Computed values

1. Mn3Ge (P63/mmc), +0.8% uniaxial strain along [1-100]: EV93 N(E) within ~0.2 eV of E_F 0.837 states/eV per atom, spin polarization near the Fermi level 13.87 %, maximum local spin moment 1.636 μB [lab value: Mn3Ge (P63/mmc): ordered moment 2.5 μB (for Mn, roughly, at 100 K, by neutron diffraction, on a powder)]
2. V2WS4Te2 (P3m1, No. 156): rev-vdW-DF2 magnetic moment per atom 0.2 Bohr magnetons per atom
3. NiPbH6 (R-3m, No. 166): r²SCAN bulk elastic modulus 47 GPa
4. PbHgSSe (Cm): DFT-LDA (remark: doubtful: it includes the strain energy of another functional's geometry) formation enthalpy -0.4 eV atom⁻¹
5. HfTiRhCu3 (P4mm), on the lattice of HfTiRhAu3: r²SCAN magnetic moment per atom 0.1 Bohr magnetons per atom
6. Ca2MgSe3 (Immm): M08-SO calculated bandgap 5.3 eV
7. CsKCa2Sb2 (P4mm, No. 99): HSE calculated density 3.281 g cm⁻³, ⟨d_NN⟩ 3.377 angstrom, a-axis lattice constant 5.407 angstrom, unit cell dimension c 8.583 angstrom, average distance from the Sb site to its 4 nearest neighbors 3.175 angstrom
8. layered lithium niobite, -2.4% uniaxial strain along [11-20]: GGA-PBEsol atomic volume 9 Å³/atom [lab value: unstrained LiNbO2 (P63/mmc): volume 9.66 Å³/atom (diffraction)]
9. Ta2Nb4As3Bi3 (Cm, No. 8), -1.5% biaxial strain in the (100) plane: PET-OMat-S (machine-learned potential) atomic volume 20 Å³/atom
10. CrAu5 (Cmmm, No. 65), -1.2% uniaxial strain along [010]: r²SCAN calculated bandgap 0.0 eV
11. Cu3Ga (Fm-3m), on the lattice of Co3Ga: LDA (VWN) calculated bandgap 0.0 eV
12. Y3Hg4Al2 (C2/m, No. 12): MS0 N(E) within ~0.2 eV of E_F 0.491 states/eV per atom
13. In3S4 (Cmmm), -2% uniaxial strain along [010]: PET-MAD-S 1.6 (machine-learned potential) atomic volume 22 Å³/atom [lab value: unstrained In3S4 (Fd-3m): volume 22.02 Å³/atom (diffraction)]
14. palladium(II) metaarsenate (PdAs2O6) (P-31m, No. 162), -1% biaxial strain in the (10-10) plane: PET-MAD-S 1.6 (machine-learned potential) atomic volume 10 Å³/atom
15. VRe3Te8 (R-3m, No. 166): rev-vdW-DF2 N(E) within ~0.4 eV of E_F 0.749 states/eV per atom
16. ZrTi2MoN4 (R3m, No. 160): PET-MAD-S 1.6 (machine-learned potential) bulk elastic modulus 245 GPa
17. AgSc2CSn (P4/mmm): AM05 N(E) within ~0.2 eV of E_F 0.417 states/eV per atom
18. VSeTe (P-3m1, No. 164), on the lattice of MoSeTe: HSE06+D3(BJ) calculated bandgap 0.0 eV
19. Ru2AgCu5 (P3m1, No. 156), -1.5% uniaxial strain along [0001]: PET-OMat-S (machine-learned potential) E_strained − E_unstrained 1.999 meV/atom, stress along the uniaxial loading direction (positive for tension) -3.225 GPa
20. C11H15CuCl2N2O2 (P1, No. 1), at 4 GPa: rVV10 (remark: doubtful: the cell isn't fully relaxed) electron band mass 3.37 m₀
21. Cu2AlBS4 (P1): SevenNet-0 (machine-learned potential) transverse elastic wave velocity in the polycrystal 2.951 km s⁻¹, θ_D from elastic constants 388.3 K
22. YAg2Ga2 (I4/mmm, No. 139), on the lattice of YAg2Si2: PET-OMAD-S (machine-learned potential) Hill-averaged shear modulus G_H 34.58 GPa, modulus of elasticity (Hill average) 94.64 GPa, C11 135.6 GPa, C12 104.7 GPa, C13 109.6 GPa, C33 172.1 GPa
23. Mg3HgZnTe5 (R3m, No. 160): GGA-PBEsol orientationally averaged effective hole mass (harmonic average) 0.202 m₀
24. Nb2GaC MAX phase (P63/mmc), +2.4% uniaxial strain along [11-20], other dimensions held: PET-OMat-S (machine-learned potential) E_strained − E_unstrained 7.360 meV/atom, stress along the uniaxial loading direction (positive for tension) 6.462 GPa